Computed values

Ge₂HfO₈Zr [I4̄m2] was studied in PBEsol, where its theoretical energy band gap equals 4.23 eV.
PtRu₃ [Pmm2] (-0.8% [010] uniaxial strain) was studied in r²SCAN, where its average DOS within approximately ±0.2 eV of the Fermi level equals 1.057 states/eV per atom, its average electron speed at the Fermi level equals 3.885 10⁵ m/s, its elastic strain energy equals 1.350 meV/atom and its stress along the uniaxial loading direction (positive for tension) equals -3.877 GPa.
Within CHGNet 0.3.0 (machine-learned potential), TiPtSi [F-43m] (+0.5% uniaxial strain along [001]) is found to have a mean atomic volume of 17.0 Å³ per atom.
An ultrathin sheet of Bi₂GeSe₂Te₂ was studied in LDA (remark: doubtful), where its electron affinity (EA) equals 4.68 eV.
SrHfRu6Si4 [P6/mmm] was studied in PBEsol, where its mean atomic volume equals 15.7 Å³ per atom.
simple cubic Bi was studied in WC (remark: doubtful), where its average electron speed at the Fermi level equals 16.48 10⁵ m/s.
Within PBEsol+D3(BJ), BiSbSeTe₂ [Cm] is found to have an energy measured from that of the C2/m ordering with an unlike-pair fraction of 56% of 0.940 meV/atom.
Within PBE+D3(BJ), Bi₃SbSeTe₅ [Pm] is found to have a lattice constant a of 7.473 Å, a length of lattice vector b of 4.311 Å, a unit cell dimension c of 10.31 Å, a D_calc of 7.550 g/cc, an average nearest-neighbor distance of 3.012 Å and a lattice parameter β (conventional cell) of 104.0 °.
FHSr [F4̄3m] was studied in GW (G₀W₀@PBE), where its theoretical lowest direct bandgap equals 7.724 eV.
tetragonal InLiO₂ was studied in PBEsol, where its total (electronic + ionic) dielectric constant equals 23.2.
Cd₂Hg₂SSeTe₂ [Pmm2] ((010) biaxial strain, ε = -0.75%) was studied in PBE+D4, where its theoretical energy band gap equals 0.00 eV.
ordered In₀.₇₅Al₀.₂₅N [P3m1] was studied in SCAN, where its mean atomic volume equals 14.2 Å³ per atom.
B₂Os₂Th [Fddd] (+1.5% (010) biaxial strain, out-of-plane dimension fixed) was studied in r2SCAN+SOC, where its average DOS within approximately ±0.2 eV of the Fermi level equals 0.294 states/eV per atom.
Ce2BaSnO6 [R3] was studied in PBEsol, where its D_calc equals 6.259 g/cc, its average nearest-neighbor distance equals 2.262 Å, its lattice constant a equals 6.205 Å, its unit cell dimension c equals 15.09 Å and its Ba-site bond length averaged over the 6 nearest neighbours equals 2.769 Å.
Ag₆Cu₈NiPt [Pm] was studied in PBEsol, where its mean atomic volume equals 13.6 Å³ per atom.
Within LDA, InLi₂Pd [F4̄3m] (constrained to the Li₂PdAl lattice) is found to have an average DOS within approximately ±0.2 eV of the Fermi level of 0.332 states/eV per atom and an average electron speed at the Fermi level of 9.548 10⁵ m/s.
Cu₃Ga₂O₆Sc [C2/m] was studied in PBEsol, where its D_calc equals 5.696 g/cc, its average nearest-neighbor distance equals 1.880 Å, its lattice constant a equals 5.278 Å, its length of lattice vector b equals 9.142 Å, its unit cell dimension c equals 5.959 Å and its lattice parameter β (conventional cell) equals 107.2 °.
Within PET-MAD-S 1.6 (machine-learned potential), C₄V₃Zr [R3̄m] is found to have a bulk modulus B0 of 238 GPa.
Within rev-vdW-DF2, Ag₂CuSn [Pm] is found to have an average DOS within approximately ±0.4 eV of the Fermi level of 0.257 states/eV per atom.
Mg3ZnS4 [C2/m] (+2.4% biaxial strain in the (010) plane) was studied in r²SCAN, where its longest Zn bond length in the first coordination shell equals 2.650 Å and its strain perpendicular to the (010) plane equals -1.247 %.
L12 Al₃Y was studied in r²SCAN, where its bulk modulus B0 equals 81 GPa.
Within PBE, GePSbZn₂ [P4mm] is found to have an average DOS within approximately ±0.2 eV of the Fermi level of 0.328 states/eV per atom.
Within PBE, MnP-type FeP [Pnma] ((001) biaxial strain, ε = -1.5%) (remark: doubtful) is found to have an average DOS within approximately ±0.2 eV of the Fermi level of 0.215 states/eV per atom and an elastic strain energy of 6.545 meV/atom.
SiW [Cmmm] was studied in r²SCAN (remark: doubtful), where its average electron speed at the Fermi level equals 8.622 10⁵ m/s.
Experimentally, LaRu3Si2 (P63/m) has a volume of 16.55 Å³/atom (diffraction). LaRu3Si2 [P6/mmm] was studied in optB86b-vdW, where its mean atomic volume equals 16.6 Å³ per atom.
Within vdW-DF, Mg2SSe [R-3m] (remark: without LO-TO splitting) is found to have a highest-frequency Γ mode without LO–TO splitting of 344 cm^-1.
V5O12 [C2] was studied in PBE, where its formation energy per atom equals -2.28 eV atom⁻¹.
When La2O3 (P-3m1) is measured, the highest zone-centre phonon is 408 cm⁻¹ (single crystal, Raman spectroscopy). La₂O₃ [P6/mmm] (starting from the P321 structure) was studied in PBE (remark: without LO-TO splitting), where its highest-frequency Γ mode without LO–TO splitting equals 554 cm^-1.
Within HSE06@PBE, Cl₁₂Cs₄HfSn [R3̄m] ((101̄0) biaxial strain, ε = +3%) is found to have a theoretical lowest direct bandgap of 4.321 eV.
Within PBEsol, an ultrathin sheet of BiBr₆V (+3% uniaxial strain along the shortest lattice vector, other dimensions fixed) is found to have an electron affinity (EA) of 5.46 eV.
HfO₆Sr₂Ti [P4/mbm] was studied in PBEsol+U, where its conduction-band effective mass equals 0.72 m0.
O₆Sr₂VZr [P4/mmm] was studied in PBEsol, where its magnetization M equals 0.09 μ_B/atom.